Computed values

DFT-LDA predicts that intermetallic Ni2Cu5 (No. 166) (under biaxial strain of +2.4% in the (0001) plane) has a lattice constant a of 2.523 Å, a lattice constant c of 41.72 Å, a density of 9.426 g/cm³, a mean distance to the nearest neighbour of 2.452 Å, a shortest distance from Cu to its first shell of neighbours of 2.446 Å and a longest distance from Cu to its first shell of neighbours of 2.523 Å.
PBE+D3(BJ) predicts that ordered In0.75Ga0.25Se (No. 6) (uniaxially strained by -2.4% along [100]) has a lattice constant a of 6.717 Å, a lattice constant b of 3.993 Å, a lattice constant c of 16.56 Å, a density of 5.458 g/cm³, a mean distance to the nearest neighbour of 2.580 Å and a shortest distance from Se to its first shell of neighbours of 2.470 Å.
DFT (PBE) gives a 2D sheet of Mo1 Se1 Te1 (uniaxial ΔL/L0 = +2.4% along the in-plane direction orthogonal to a shortest lattice vector) a lattice constant a of 3.421 Å, a lattice constant b of 6.081 Å, a mean distance to the nearest neighbour of 2.614 Å, a height between the outermost atoms of 3.630 Å, a shortest distance from Mo to its first shell of neighbours of 2.558 Å and a longest distance from Mo to its first shell of neighbours of 2.755 Å.
DFT (PBE) predicts that Pb2ScBiO6 (lead scandium bismuth oxide) (No. 123) (6 GPa) has a lattice constant a of 4.141 Å, a lattice constant c of 8.226 Å, a density of 8.996 g/cm³, a mean distance to the nearest neighbour of 2.195 Å, a shortest distance from Bi to its first shell of neighbours of 2.048 Å and a longest distance from Bi to its first shell of neighbours of 2.071 Å.
DFT (PBEsol) gives intermetallic W2Re (No. 69) (under biaxial strain of +1% in the (001) plane) a lattice constant a of 3.158 Å, a lattice constant b of 4.483 Å, a lattice constant c of 13.16 Å, a density of 19.75 g/cm³, a mean distance to the nearest neighbour of 2.692 Å and a shortest distance from Re to its first shell of neighbours of 2.692 Å.
DFT (PBEsol) predicts that CdZnSnO4 (cadmium zinc tin oxide) (No. 74) (under biaxial strain of +1.6% in the (010) plane) has a lattice constant a of 6.270 Å, a lattice constant b of 6.336 Å, a lattice constant c of 9.215 Å, a density of 6.542 g/cm³, a mean distance to the nearest neighbour of 2.072 Å and a shortest distance from O to its first shell of neighbours of 1.980 Å.
DFT (PBEsol) predicts that Ga2 Ge1 Mg1 N4 (No. 25) (under biaxial strain of +2% in the (001) plane) has a lattice constant a of 3.248 Å, a lattice constant b of 6.614 Å, a lattice constant c of 4.399 Å, a density of 5.139 g/cm³, a mean distance to the nearest neighbour of 1.895 Å and a shortest distance from N to its first shell of neighbours of 1.842 Å.
DFT (PBEsol) predicts that HfZr2NbO8 (P-4m2) (at 8 GPa) has a lattice constant a of 3.528 Å, a lattice constant c of 10.03 Å, a density of 7.739 g/cm³, a mean distance to the nearest neighbour of 2.060 Å, a shortest distance from Zr to its first shell of neighbours of 2.067 Å and a longest distance from Zr to its first shell of neighbours of 2.069 Å.
DFT (PBEsol) gives a 2D sheet of Li1 Sb1 Se2 a lattice constant a of 3.978 Å, a mean distance to the nearest neighbour of 2.663 Å, a height between the outermost atoms of 8.699 Å, a shortest distance from Se to its first shell of neighbours of 2.509 Å and a longest distance from Se to its first shell of neighbours of 2.945 Å.
DFT (PBE) gives intermetallic Mn3Ni9Ga4 (No. 123) (under biaxial strain of +1.6% in the (001) plane) a lattice constant a of 5.457 Å, a lattice constant c of 6.524 Å, a density of 8.308 g/cm³, a mean distance to the nearest neighbour of 2.515 Å, a shortest distance from Ga to its first shell of neighbours of 2.513 Å and a longest distance from Ga to its first shell of neighbours of 2.729 Å.
PBE+D3(BJ) predicts that Sb4Se3Te3 (Pm) (-2% uniaxial strain along [100]) has a lattice constant a of 11.43 Å, a lattice constant b of 4.122 Å, a lattice constant c of 12.37 Å, a density of 6.308 g/cm³, a mean distance to the nearest neighbour of 2.779 Å and a shortest distance from Sb to its first shell of neighbours of 2.637 Å.
DFT (PBEsol) predicts that PbSbAsO6 (P-31c) (+1.2% biaxial strain in the (0001) plane) has a lattice constant a of 5.201 Å, a lattice constant c of 10.67 Å, a density of 6.642 g/cm³, a mean distance to the nearest neighbour of 1.965 Å, a shortest distance from Sb to its first shell of neighbours of 2.014 Å and a longest distance from Sb to its first shell of neighbours of 2.014 Å.
DFT (PBE) predicts that Cs2MoHgF6 (Fm-3m) has a lattice constant a of 10.02 Å, a density of 4.464 g/cm³ and a mean distance to the nearest neighbour of 2.402 Å.
DFT (PBEsol) gives Sc2Pt8GaSb (scandium platinum gallium antimonide) (No. 160) (3 GPa) a lattice constant a of 5.233 Å, a lattice constant c of 25.89 Å, a density of 14.95 g/cm³ and a mean distance to the nearest neighbour of 2.689 Å.
r2SCAN meta-GGA predicts that ordered InAs0.5P0.5 (No. 156) has a lattice constant a of 4.238 Å, a lattice constant c of 6.966 Å, a density of 5.143 g/cm³, a mean distance to the nearest neighbour of 2.583 Å, a shortest distance from P to its first shell of neighbours of 2.566 Å and a longest distance from P to its first shell of neighbours of 2.581 Å.
DFT (PBEsol) predicts that V2H (vanadium hydride) (No. 12) has a lattice constant a of 4.380 Å, a lattice constant b of 2.919 Å, a lattice constant c of 4.402 Å, a density of 6.119 g/cm³, a mean distance to the nearest neighbour of 1.775 Å and a β of the conventional cell of 97.19 °. As measured, V2H (C2/m) has a = 4.457, b = 3.002, c = 4.476 Å (powder, 300 K, on the paper's own axes).
r2SCAN meta-GGA predicts that B1 AlN has a lattice constant a of 4.034 Å, a density of 4.148 g/cm³ and a mean distance to the nearest neighbour of 2.017 Å. In experiments on AlN (Fm-3m), a = 4.045 Å (powder). In experiments on AlN (point group 6mm, P63mc), the density is 3.26 g/cm³.
PBE+D3(BJ) predicts that Br3 Sb7 (No. 12) has a lattice constant a of 17.71 Å, a lattice constant b of 4.546 Å, a lattice constant c of 7.659 Å, a density of 6.036 g/cm³, a mean distance to the nearest neighbour of 2.961 Å and a β of the conventional cell of 103.0 °.
DFT (PBEsol) gives Cu1 La1 O1 S1 (No. 129) (uniaxially strained by +3% along [110]) a lattice constant a of 3.980 Å, a lattice constant c of 8.282 Å, a density of 6.345 g/cm³, a mean distance to the nearest neighbour of 2.367 Å, a shortest distance from S to its first shell of neighbours of 2.387 Å and a longest distance from S to its first shell of neighbours of 2.387 Å. Experimentally, unstrained Cu1 La1 O1 S1 (P4/nmm) has a = 3.996, c = 8.517 Å (powder, X-ray diffraction). Experimentally, unstrained Cu1 La1 O1 S1 (P4/nmm) has a density of 6.14 g/cm³ (measured density).
DFT (PBE) gives high quartz (SiO2) a lattice constant a of 5.131 Å, a lattice constant c of 5.613 Å, a density of 2.339 g/cm³, a mean distance to the nearest neighbour of 1.632 Å, a shortest distance from O to its first shell of neighbours of 1.632 Å and a longest distance from O to its first shell of neighbours of 1.632 Å. Experimentally, it has a = 5.01, c = 5.47 Å (high quartz (hexagonal), high-temperature form) and a density of 2533 kg/m³ (β-quartz, high-temperature phase).
DFT (PBE) gives CuPt-ordered Ga0.5Al0.5As a lattice constant a of 4.060 Å, a lattice constant c of 19.88 Å, a density of 4.328 g/cm³ and a mean distance to the nearest neighbour of 2.484 Å.
DFT (PBE) predicts that Cu2FeSnSe4 (Fmm2) (-0.8% biaxial strain in the (100) plane) has a lattice constant a of 8.204 Å, a lattice constant b of 8.090 Å, a lattice constant c of 11.26 Å, a density of 5.489 g/cm³, a mean distance to the nearest neighbour of 2.442 Å and a shortest distance from Se to its first shell of neighbours of 2.405 Å. In the lab, unstrained Cu2FeSnSe4 (tetragonal, I-42m) shows a density of 5.63 g/cm³ (X-ray density).
DFT (PBE) gives Ag1 B2 Li1 Si2 (No. 164) (6 GPa) a lattice constant a of 3.389 Å, a lattice constant c of 7.624 Å, a density of 4.216 g/cm³, a mean distance to the nearest neighbour of 2.206 Å, a shortest distance from Ag to its first shell of neighbours of 2.814 Å and a longest distance from Ag to its first shell of neighbours of 2.892 Å.
DFT (PBEsol) predicts that a 2D sheet of ordered MoS0.5Se1.5 (uniaxial ε = +1.5% along the shortest lattice translation) has a lattice constant a of 3.283 Å, a lattice constant b of 5.579 Å, a mean distance to the nearest neighbour of 2.451 Å, a height between the outermost atoms of 3.365 Å, a shortest distance from S to its first shell of neighbours of 2.385 Å and a longest distance from S to its first shell of neighbours of 2.403 Å.
DFT (PBE) gives ordered Ba0.5Sr0.5O (No. 123) a lattice constant a of 3.844 Å, a lattice constant c of 5.429 Å, a density of 5.320 g/cm³ and a mean distance to the nearest neighbour of 2.714 Å.
DFT (PBEsol) gives wurtzite-derived MgGeN2 a lattice constant a of 5.499 Å, a lattice constant b of 6.620 Å, a lattice constant c of 5.174 Å, a density of 4.406 g/cm³, a mean distance to the nearest neighbour of 1.913 Å and a shortest distance from Mg to another atom of 2.072 Å. Measurements on it find a = 5.502, b = 6.625, c = 5.184 Å (293 K, powder XRD, on the paper's own axes) and a density of 4.41 g/cm³ (X-ray density, X-ray powder diffraction).
DFT (PBE) gives C1 Cr2 Mo2 N3 (No. 156) (remark: doubtful) a lattice constant a of 2.805 Å, a lattice constant c of 10.84 Å, a density of 7.870 g/cm³, a mean distance to the nearest neighbour of 2.085 Å, a shortest distance from C to its first shell of neighbours of 2.047 Å and a longest distance from C to its first shell of neighbours of 2.174 Å.
DFT (PBEsol) predicts that BaSrHf2O6 (P4/mmm) has a lattice constant a of 4.125 Å, a lattice constant c of 8.249 Å, a density of 8.020 g/cm³, a mean distance to the nearest neighbour of 2.224 Å, a shortest distance from Hf to its first shell of neighbours of 2.035 Å and a longest distance from Hf to its first shell of neighbours of 2.089 Å.
rev-vdW-DF2 gives B1 N2 Sb1 (No. 59) a lattice constant a of 2.715 Å, a lattice constant b of 4.743 Å, a lattice constant c of 7.244 Å, a density of 5.716 g/cm³ and a mean distance to the nearest neighbour of 1.638 Å.
DFT (PBE) gives cotunnite-type BaI2 (under biaxial strain of +3% in the (001) plane) a lattice constant a of 9.260 Å, a lattice constant b of 5.606 Å, a lattice constant c of 10.62 Å, a density of 4.711 g/cm³, a mean distance to the nearest neighbour of 3.528 Å and a shortest distance from I to its first shell of neighbours of 3.527 Å. Experimentally, BaI2 (Pnma) has a = 8.922, b = 5.304, c = 10.695 Å (quoted from Brackett et al., on the paper's own axes). Experimentally, unstrained BaI2 (C23, Pnma) has a density of 5.15 g/cm³.
DFT (PBE) predicts that Mg2Ni3P (magnesium nickel phosphide) (No. 166) has a lattice constant a of 4.989 Å, a lattice constant c of 10.85 Å, a density of 5.445 g/cm³ and a mean distance to the nearest neighbour of 2.432 Å. In the lab, it shows a = 4.971, c = 10.961 Å (X-ray diffraction).
DFT (PBEsol) predicts that intermetallic Re3Co5 (No. 25) (under biaxial strain of -2.4% in the (010) plane) has a lattice constant a of 2.546 Å, a lattice constant b of 4.204 Å, a lattice constant c of 8.697 Å, a density of 15.22 g/cm³, a mean distance to the nearest neighbour of 2.436 Å and a shortest distance from Re to its first shell of neighbours of 2.461 Å.